Calculated properties

crystal, space group, case, functional, remark, result, experiment
BaMn4SiSb2, P4/mmm, -, r2SCAN, -, theoretical minimum vertical gap between the valence and conduction bands 0.40 eV, -
monoclinic ruthenium tetraphosphide, -, -, r2SCAN, -, shear modulus μ 115 GPa; elastic modulus 277 GPa, -
LiAgSe, P4/nmm, -, HSE06, -, theoretical energy band gap 1.60 eV, -
KP2N3F2, P31m, -, r2SCAN, -, theoretical density 2.77 g/cm3; E_compound − E_competing phases -26 meV atom⁻¹; cohesive energy 4.48 eV per atom, -
La2NiO4, I4/mmm, -, r2SCAN+U, -, largest site-resolved magnetic moment 1.60 μ_B; Js 0.00 T; energy of the lowest non-ferromagnetic order relative to the ferromagnetic state -139 meV per magnetic atom, "La2NiO4 (phase not stated): ordered moment 1.68 μB (for Ni, neutron diffraction)"
LuMnGe, Pnma, -, r2SCAN, -, atomic volume 18.7 A^3/atom, -
nickel disulfide (NiS2), Pbca, -, r2SCAN+rVV10, -, theoretical density 4.22 g/cm3; E_compound − E_competing phases 98 meV atom⁻¹; cohesive energy 4.05 eV per atom; density of states at the Fermi level 0.11 per eV per atom, "NiS2 (vaesite, pyrite type, Pa-3): density 4.45 g/cm³ (X-ray density from cell)"
WCoSn, F-43m, -, r2SCAN, -, largest site-resolved magnetic moment 0.49 μ_B; Js 0.23 T; spin polarization ratio at the Fermi energy (absolute value) 98 %; energy of the lowest non-ferromagnetic order relative to the ferromagnetic state 27 meV per magnetic atom, -
NdNi2O4, I41/a, -, PBE, 4f levels left out, theoretical energy band gap 0.00 eV, -
Gd2Pt17, R-3m, -, PBE, -, largest site-resolved magnetic moment 6.92 μ_B; Js 0.00 T; spin polarization ratio at the Fermi energy (absolute value) 0.0 %; energy of the lowest non-ferromagnetic order relative to the ferromagnetic state -1 meV per magnetic atom, -
Cs2NaBiI6, I4/m, -, r2SCAN, -, atomic volume 46.7 A^3/atom, -
Fe2O(AsO4), Pnma, -, r2SCAN+U, -, atomic volume 12.2 A^3/atom, -
SrZn2P2, P-3m1, -, DD-RSH-CAM with spin-orbit coupling, -, theoretical energy band gap 1.52 eV, "optical gap 1.7 eV (an indirect gap, at an unstated temperature, from a diffuse-reflectance Tauc plot, on a powder)"
Ti4H7, P-43m, -, PBE, -, net magnetization 0.00 μ_B/atom, -
YAu2, Imma, spin-paired calculation, PBE, -, atomic volume 22.0 A^3/atom, -
CaPb2TeO6, R-3, -, HSE06, -, E_form -1.53 eV per atom, -
SrZn2, I4/mmm, -, r2SCAN, -, theoretical density 4.91 g/cm3; E_compound − E_competing phases 20 meV atom⁻¹; cohesive energy 1.81 eV per atom; density of states at the Fermi level 0.40 per eV per atom, -
Co3IrBe4, Cmmm, -, PBE, -, net magnetization 0.17 μ_B/atom, -
BBO (BaB2O4), P21/c, -, "G₀W₀@r2SCAN, before the exciton", -, theoretical G0W0 band gap without excitonic effects 8.46 eV, -
cesium hexafluorogermanate (Cs2GeF6), P-3m1, -, HSE06, -, atomic volume 19.1 A^3/atom, Cs2GeF6 (Fm-3m): volume 20.18 Å³/atom (diffraction)
NiHg, Pm-3m, -, r2SCAN, -, atomic volume 15.1 A^3/atom, NiHg (P4/mmm): volume 13.99 Å³/atom (diffraction)
Sr3Ta2O8, R-3m, -, HSE06, -, E_form -3.03 eV per atom, -
lithium tetrafluoroaurate (LiAuF4), C2/c, -, DD-r2SCANH with spin-orbit coupling, -, lowest direct band-to-band transition energy minus band gap in DD-r2SCANH 0.13 eV, -
zinc hexafluorostannate (ZnSnF6), R-3, -, r2SCAN, -, theoretical density 4.66 g/cm3; E_compound − E_competing phases -78 meV atom⁻¹; cohesive energy 3.94 eV per atom, -